With DFT-r2SCAN, we obtain for GaAlAsN in R3m, #160 a volume of 16 Å³ per atom.
Calculations on Sn2PtSSe5 in P3m1, #156 (at 6 GPa) with vdW-DF3-opt2 yield a volume of 21 Å³ per atom.
With DFT-PBEsol, we obtain for Ga2Te3 in I41md a volume of 34 Å³ per atom.
When unstrained P3N5 (Imm2) is measured, the volume is 9.25 Å³/atom (diffraction). With PET-MAD-S 1.6 (machine-learned potential), we obtain for γ-P3N5 (-2% uniaxial strain along [100]) a volume of 9 Å³ per atom.
With r²SCAN+D3(BJ), we obtain for MgZn2Cl6 in C2/m, #12 a volume of 21 Å³ per atom.
In the lab, LaInO3 (Pnma) shows a volume of 13.97 Å³/atom (295 K, diffraction). With vdW-DF3-opt2, we obtain for perovskite LaInO3 a volume of 14 Å³ per atom.
With HSE12+SOC, we obtain for HfPtNiZn in F-43m, #216 a volume of 15 Å³ per atom.
Calculations on In2Al2NAs3 in P3m1, #156 with DFT (LDA) yield a volume of 22 Å³ per atom.